Task: estimate the GGA-PBEsol result for hcp copper ((11-20) biaxial strain, ε = +3%).
Answer: theoretical band-gap energy 0.00 eV
Experiment gives unstrained Cu (Fm-3m) a band gap of 0 eV (a metal, no gap).

Task: estimate the GW (G₀W₀@PBEsol) result for GeSi3 (space group P-4m2) (+3% biaxial strain in the (100) plane).
Answer: theoretical band-gap energy 0.59 eV

Task: estimate the LDA result for Ti6C5N (space group P-3m1) (on the lattice of Zr6C5N).
Answer: theoretical band-gap energy 0.00 eV

Task: estimate the optB88-vdW result for trigonal MgGe2SiO5 (space group P3m1) (remark: doubtful: the gap is so narrow that the bands may be crossed or inverted).
Answer: theoretical band-gap energy 0.14 eV